DFT results

Crystal, Symmetry, Case, Theory, Remark, Volume [Å³/atom], experimental value
cubic Lu3FeSb, "Pm-3m, cubic", -, PET-OMat-S (machine-learned potential), -, 25.0, -
orthorhombic SnCu, "Cmcm, orthorhombic", -, DFT (LDA), -, 17.5, SnCu (P63/mmc): volume = 19.33 Å³/atom (diffraction)
monoclinic In4Al2NSbAs4, "Pm, monoclinic", uniaxially strained by +1.5% along [100], DFT (LDA), -, 24.4, -
orthorhombic InGaS3, "Cmc2_1, orthorhombic", -, SCAN+rVV10, -, 22.2, -
HfZr3Pd2, P4mm, -, hybrid DFT (HSE06), -, 19.9, -
rhombohedral CdTe, "R3m, rhombohedral", -, SCAN+rVV10, -, 34.5, CdTe (F-43m): volume = 34.01 Å³/atom (diffraction)
trigonal Mo2CrS2Se4, "P3m1, trigonal", under biaxial strain of -3% in the (0001) plane, DFT (LDA), not the ground state; doubtful, 17.7, -
rhombohedral Zn3Al2S5Se, "R3, rhombohedral", -, MACE-MPA-0 (machine-learned potential), -, 22.0, -